Compound & Space group & Case & measured & Theory & Remark & Result \\
\hline
YPtAuAg & I-4m2 & +0.5% uniaxial strain along [001] & - & r2SCAN & - & mean atomic volume 19 Å³ per atom \\
VSn3Se8 & P2/m & - & - & r2SCAN+D3(BJ) & without LO-TO splitting & highest optical phonon frequency at Γ 260 1/cm \\
NbZrSe$_{4}$ & I$\bar{4}$m2 & -1.5% uniaxial strain along [001], other dimensions held & - & HSE06 & - & theoretical electronic band gap 0.0 eV \\
thortveitite-type yttrium disilicate & - & - & volume = 12.92 Å³/atom (280 K, diffraction) & LDA & - & mean atomic volume 13 Å³ per atom \\